4H-SiC (space group P63mc), started as P63mc (form 1) by PET-OMat-S (machine-learned potential) => average volume per atom 10.5 Å3/atom [expt.: SiC (24-layer polytype, R3m): volume = 10.37 Å³/atom (diffraction)]
cubic Sr2HfSnO6 (space group Fm-3m, no. 225) by LDA => average volume per atom 13.3 Å3/atom